A (10-10) slab of Al6C3SeS2 in No. 157 (film 10.4 angstroms in thickness) was studied in DFT-PBEsol, where its electron affinity (EA) equals 3.31 eV.

A (110) slab of silver indium telluride in No. 122 (film 9.0 angstroms in thickness) was studied in HSE06@PBE, where its electron affinity (EA) equals 3.72 eV.

A (100) slab of θ-aluminium oxide (film 17.4 angstroms in thickness) was studied in DFT-PBE, where its electron affinity (EA) equals 2.63 eV. Experiment gives Al2O3 (phase not stated) an electron affinity of 1.35 eV.

A (0001) slab of alpha-quartz silicon dioxide in No. 154 (film 10.9 angstroms in thickness) was studied in DFT-PBEsol, where its electron affinity (EA) equals 4.65 eV. Experimentally, SiO2 (amorphous) has an electron affinity of 0.9 eV (298 K).

A sheet of WMoS3Se in Cm (3 layers) was studied in rev-vdW-DF2 (remark: doubtful), where its electron affinity (EA) equals 5.28 eV.

Within RPBE+D3, a 2D form of As4P3I3 in No. 8 (1L nanosheet) (remark: doubtful) is found to have an electron affinity (EA) of 4.82 eV.

Within DFT-PBE, a (11-20) film of SrPbCl4 (about 8 Å thick ({110} on the underlying cubic axes)) is found to have an electron affinity (EA) of 2.78 eV.

Within DFT-PBE, a 2D form of Nb2W2Te3Se5 (remark: doubtful) is found to have an electron affinity (EA) of 5.16 eV.

A (001) slab of scheelite-type yttrium orthovanadate (film 5.7 angstroms in thickness) was studied in revPBE, where its electron affinity (EA) equals 3.97 eV.

Within HSE06@PBE, a (11-20) slab of Ge2Si in No. 156 (film thickness: 5.9 Å, termination: H) is found to have an electron affinity (EA) of 2.92 eV.

A (110) slab of potassium iodide in No. 221 (film 6.1 angstroms in thickness) was studied in DFT (r2SCAN), where its electron affinity (EA) equals 1.51 eV. Experiment gives KI (Fm-3m) an electron affinity of 1.2 eV.

The (11-20) surface of Hg3Zn2SeTe4 in R3m (8.8 Å film) was studied in DFT-PBEsol, where its electron affinity (EA) equals 4.11 eV.

Within hybrid DFT (HSE06), a (10-10) slab of cinnabar (mercuric sulfide) in No. 154 (film 11.9 angstroms in thickness) is found to have an electron affinity (EA) of 4.02 eV.

Within DFT (r2SCAN), a (100) slab of stannite copper cadmium germanium selenide (film 11.5 angstroms in thickness) is found to have an electron affinity (EA) of 4.87 eV.

The (110) surface of Pb2OFCl in Cmme (8.0 Å film) was studied in hybrid DFT (HSE06), where its electron affinity (EA) equals 2.68 eV.

A (100) slab of In2GaAs3 in No. 119 (film 8.3 angstroms in thickness) was studied in PBEsol+D3, where its electron affinity (EA) equals 3.86 eV.

Within WC+SOC, the (110) surface of zinc-blende GaAs in F-43m (4.1 Å film) is found to have an electron affinity (EA) of 3.78 eV. As measured, it has an electron affinity of 4.07 eV (single crystal, (110) face, photoelectric threshold minus gap).

Within DFT-PBEsol, a (001) slab of zinc selenate in No. 13 (film 9.6 angstroms in thickness) (remark: doubtful: the cells may differ in a second way, such as a distortion that only some of them made, so their differences needn't come from the stated change) is found to have an electron affinity (EA) of 5.49 eV.

A (0001) slab of β-silicon nitride (film 4.4 angstroms in thickness) was studied in DFT-PBE, where its electron affinity (EA) equals 4.56 eV. In experiments on Si3N4 (amorphous), the electron affinity is 2.1 eV.

A (110) slab of zinc-blende ZnS in No. 216 (film 9.5 angstroms in thickness) was studied in DFT-PBEsol, where its electron affinity (EA) equals 3.64 eV. In experiments on the (110) surface of ZnS (F-43m), the electron affinity is 3.8 eV ((110) face, photoemission ionisation energy minus band gap).

Within DFT (LDA), a 2D form of boron phosphide in No. 194 (1L nanosheet) is found to have an electron affinity (EA) of 4.45 eV.

A (110) slab of zinc-blende indium(III) antimonide (film 11.6 angstroms in thickness) was studied in DFT-PBEsol, where its electron affinity (EA) equals 4.02 eV. As measured, it has an electron affinity of 4.59 eV (single crystal, (110) face, photoelectric threshold minus gap).

Within hybrid DFT (HSE06), a sheet of BiSbSe3 in R3m (2 layers) (remark: doubtful) is found to have an electron affinity (EA) of 5.01 eV.

The (110) surface of ScInN2 in P4/mmm (11.4 Å film) was studied in PBE0, where its electron affinity (EA) equals 2.85 eV.